Simulation summary

* Ca2Ir3Si (R-3m): HSE06 N(E) within ~0.2 eV of EF 0.432 states/eV per atom, VRH shear modulus G 67.26 GPa, Young's modulus (Voigt–Reuss–Hill average) 177.0 GPa, C11 285.9 GPa, C12 106.2 GPa, C13 100.6 GPa
* PdAg (Fd-3m, no. 227): PBEsol+SOC (remark: doubtful) N(E) within ~0.2 eV of EF 0.528 states/eV per atom
* L21 Co2FeAl, -2.4% uniaxial strain along [001]: r²SCAN N(E) within ~0.2 eV of EF 0.274 states/eV per atom, mean Fermi speed 6.105 10⁵ m/s, spin polarization near EF 36.16 %, largest single-site spin moment (m_max) 2.938 μ_B, energy difference ΔE with respect to the unstrained lattice 4.043 meV per atom, uniaxial tensile stress (negative in compression) -5.189 GPa [experimental value: CoFe0.5Al0.5 (Pm-3m): ordered moment = 2.68 μB (film, 10 nm, for Fe, 300 K, XMCD sum rules)]
* LaTeSe2O (P4/nmm, no. 129): PBEsol N(E) within ~0.2 eV of EF 0.153 states/eV per atom
* PdSnTe4 (C2/m), on the lattice of PdSnSe4: r2SCAN+SOC N(E) within ~0.2 eV of EF 0.474 states/eV per atom
* ZrMoN (P31m, no. 157): OFR2 N(E) within ~0.2 eV of EF 0.366 states/eV per atom
* PdSn2 (Fm-3m, no. 225), -1.5% uniaxial strain along [001]: HSE06 N(E) within ~0.2 eV of EF 0.322 states/eV per atom, mean Fermi speed 11.48 10⁵ m/s, energy difference ΔE with respect to the unstrained lattice 0.499 meV per atom, uniaxial tensile stress (negative in compression) -0.681 GPa
* Pd2NiSn (Fm-3m, no. 225), on the lattice of Pd2AgSn: r²SCAN N(E) within ~0.2 eV of EF 0.775 states/eV per atom, mean Fermi speed 4.468 10⁵ m/s, spin polarization near EF -41.58 %, largest single-site spin moment (m_max) 0.537 μ_B